Cd5ZnSSe5 (P3m1), biaxially strained by -3% in the (0001) plane
functional: HSE06 hybrid DFT
cell parameter a: 4.130 Å
lattice parameter c: 21.51 Å
volumetric mass density: 5.509 g cm⁻³
average nearest-neighbor distance ⟨dNN⟩: 2.568 Å
shortest center-to-vertex distance in the S coordination polyhedron: 2.472 Å
maximum first-shell S–neighbour separation r_max: 2.538 Å

Gd2S3-type scandium oxide (Pnma)
functional: HSE06 hybrid DFT
cell parameter a: 5.604 Å
cell parameter along the b axis: 3.052 Å
lattice parameter c: 12.13 Å
volumetric mass density: 4.416 g cm⁻³
average nearest-neighbor distance ⟨dNN⟩: 2.093 Å
measured: Sc2O3 (Ia-3): density 3.88 g/cm³

Fe3Co3Pt2 (Fmmm), biaxially strained by -1.5% in the (010) plane
functional: DFT (PBEsol)
cell parameter a: 7.144 Å
cell parameter along the b axis: 7.418 Å
lattice parameter c: 7.181 Å
volumetric mass density: 12.82 g cm⁻³
average nearest-neighbor distance ⟨dNN⟩: 2.532 Å
shortest center-to-vertex distance in the Fe coordination polyhedron: 2.532 Å

Fr2AgF6 (Fm-3m)
functional: r2SCAN meta-GGA
cell parameter a: 9.199 Å
volumetric mass density: 5.699 g cm⁻³
average nearest-neighbor distance ⟨dNN⟩: 2.271 Å

GeWF6 (R-3)
functional: DFT (PBEsol)
cell parameter a: 5.330 Å
lattice parameter c: 15.16 Å
volumetric mass density: 4.948 g cm⁻³
average nearest-neighbor distance ⟨dNN⟩: 1.995 Å

CdTiO3 (Pna21)
functional: r2SCAN meta-GGA
cell parameter a: 5.440 Å
cell parameter along the b axis: 5.321 Å
lattice parameter c: 7.659 Å
volumetric mass density: 6.241 g cm⁻³
average nearest-neighbor distance ⟨dNN⟩: 1.993 Å
minimum pair distance r_min around Cd sites: 2.260 Å
measured: a = 5.417, b = 5.348, c = 7.615 Å (diffraction, on the paper's own axes); CdTiO3 (orthorhombic, Pnma): density 6.5 g/cm³ (298 K)

Sc2Ni4AlSi3 (P-4m2)
functional: r2SCAN meta-GGA
cell parameter a: 3.809 Å
lattice parameter c: 9.592 Å
volumetric mass density: 5.202 g cm⁻³
average nearest-neighbor distance ⟨dNN⟩: 2.383 Å
shortest center-to-vertex distance in the Si coordination polyhedron: 2.199 Å
maximum first-shell Si–neighbour separation r_max: 2.329 Å

RbLiGeF6 (P312), +2% biaxial strain in the (11-20) plane
functional: HSE06 hybrid DFT
cell parameter a: 5.252 Å
lattice parameter c: 6.201 Å
volumetric mass density: 3.185 g cm⁻³
average nearest-neighbor distance ⟨dNN⟩: 1.949 Å
shortest center-to-vertex distance in the Li coordination polyhedron: 2.029 Å
maximum first-shell Li–neighbour separation r_max: 2.085 Å

InB3N2P2 (Pmm2), biaxially strained by +3% in the (010) plane
functional: r2SCAN+rVV10
cell parameter a: 3.156 Å
cell parameter along the b axis: 6.648 Å
lattice parameter c: 5.674 Å
volumetric mass density: 3.309 g cm⁻³
average nearest-neighbor distance ⟨dNN⟩: 1.756 Å
shortest center-to-vertex distance in the N coordination polyhedron: 1.413 Å

Bi2OS2 (P4/nmm), 2 GPa
functional: rev-vdW-DF2
cell parameter a: 3.946 Å
lattice parameter c: 13.70 Å
volumetric mass density: 7.754 g cm⁻³
average nearest-neighbor distance ⟨dNN⟩: 2.504 Å
measured: Bi2OS2 (P4/nmm) at ambient pressure: a = 3.961, c = 13.808 Å (powder XRD)

In3Ga3S2Te4 (Cm)
functional: r2SCAN+D3(BJ)
cell parameter a: 18.64 Å
cell parameter along the b axis: 4.011 Å
lattice parameter c: 10.33 Å
volumetric mass density: 5.068 g cm⁻³
average nearest-neighbor distance ⟨dNN⟩: 2.581 Å
conventional unit-cell parameter β: 106.7 °

Ti2V2CN3 (Cmmm)
functional: r2SCAN meta-GGA
cell parameter a: 5.927 Å
cell parameter along the b axis: 8.385 Å
lattice parameter c: 2.966 Å
volumetric mass density: 5.671 g cm⁻³
average nearest-neighbor distance ⟨dNN⟩: 2.061 Å

C10H8N2S2 (P21/c), 1.5 GPa
functional: HSE06+D3
cell parameter a: 8.077 Å
cell parameter along the b axis: 6.347 Å
lattice parameter c: 9.220 Å
volumetric mass density: 1.681 g cm⁻³
average nearest-neighbor distance ⟨dNN⟩: 1.235 Å
shortest center-to-vertex distance in the S coordination polyhedron: 1.716 Å

ordered W0.5Mo0.5SSe (P-6m2)
functional: r2SCAN+D3(BJ)
cell parameter a: 3.234 Å
lattice parameter c: 12.68 Å
volumetric mass density: 7.255 g cm⁻³
average nearest-neighbor distance ⟨dNN⟩: 2.467 Å

Ti3Pd5 (P4/mmm)
functional: r2SCAN meta-GGA
cell parameter a: 3.279 Å
lattice parameter c: 11.46 Å
volumetric mass density: 9.105 g cm⁻³
average nearest-neighbor distance ⟨dNN⟩: 2.664 Å
measured: a = 3.263, c = 11.436 Å (tetragonal tP8)

ordered PbSnSe0.5Te0.75S0.75 (Pm)
functional: DFT (PBEsol)
cell parameter a: 7.506 Å
cell parameter along the b axis: 4.295 Å
lattice parameter c: 14.58 Å
volumetric mass density: 6.948 g cm⁻³
average nearest-neighbor distance ⟨dNN⟩: 2.866 Å
conventional unit-cell parameter β: 99.39 °

C21H12OS2 (P2/c)
functional: r2SCAN+D3(BJ)
cell parameter a: 16.84 Å
cell parameter along the b axis: 6.360 Å
volumetric mass density: 1.551 g cm⁻³
average nearest-neighbor distance ⟨dNN⟩: 1.193 Å
conventional unit-cell parameter β: 91.82 °
measured: a = 16.974, b = 6.496, c = 7.115 Å (single crystal, 293 K, single-crystal X-ray diffraction, on the paper's own axes)

TeAsI (P21/m), +1.2% biaxial strain in the (100) plane
functional: HSE06+D3
cell parameter a: 6.924 Å
cell parameter along the b axis: 4.080 Å
lattice parameter c: 7.129 Å
volumetric mass density: 5.435 g cm⁻³
average nearest-neighbor distance ⟨dNN⟩: 2.798 Å
shortest center-to-vertex distance in the As coordination polyhedron: 2.683 Å

ordered In2.5Ga0.5NAs2 (Cm), biaxially strained by -2% in the (010) plane
functional: r2SCAN meta-GGA
cell parameter a: 20.45 Å
cell parameter along the b axis: 4.050 Å
lattice parameter c: 6.873 Å
volumetric mass density: 6.011 g cm⁻³
average nearest-neighbor distance ⟨dNN⟩: 2.309 Å
shortest center-to-vertex distance in the As coordination polyhedron: 2.493 Å

Zn3CuO4 (P-43m)
functional: DFT (PBEsol)
cell parameter a: 4.545 Å
volumetric mass density: 5.726 g cm⁻³
average nearest-neighbor distance ⟨dNN⟩: 1.967 Å

ordered Ba0.5Sr2.5Au2Zn2As4 (C2/m)
functional: r2SCAN meta-GGA
cell parameter a: 32.68 Å
cell parameter along the b axis: 4.425 Å
lattice parameter c: 7.644 Å
volumetric mass density: 6.872 g cm⁻³
average nearest-neighbor distance ⟨dNN⟩: 2.738 Å
conventional unit-cell parameter β: 103.5 °

ordered Cd0.4Zn0.6Se0.2S0.2Te0.6 (Cm)
functional: r2SCAN meta-GGA
cell parameter a: 35.21 Å
cell parameter along the b axis: 4.289 Å
lattice parameter c: 7.420 Å
volumetric mass density: 5.436 g cm⁻³
average nearest-neighbor distance ⟨dNN⟩: 2.568 Å

bcc antimony, 4 GPa
functional: r2SCAN meta-GGA
cell parameter a: 3.706 Å
volumetric mass density: 7.944 g cm⁻³
average nearest-neighbor distance ⟨dNN⟩: 3.210 Å
shortest center-to-vertex distance in the Sb coordination polyhedron: 3.210 Å
maximum first-shell Sb–neighbour separation r_max: 3.210 Å
volumetric strain: -5.225 %
measured: Sb (alpha (grey), rhombohedral, R-3m) at ambient pressure: density 6.68 g/cm³ (298 K)

gray selenium
functional: HSE06+D3
remark: doubtful: two programs disagree under rev-vdW-DF2
cell parameter a: 4.572 Å
measured: a = 4.36 Å (hexagonal, 298 K)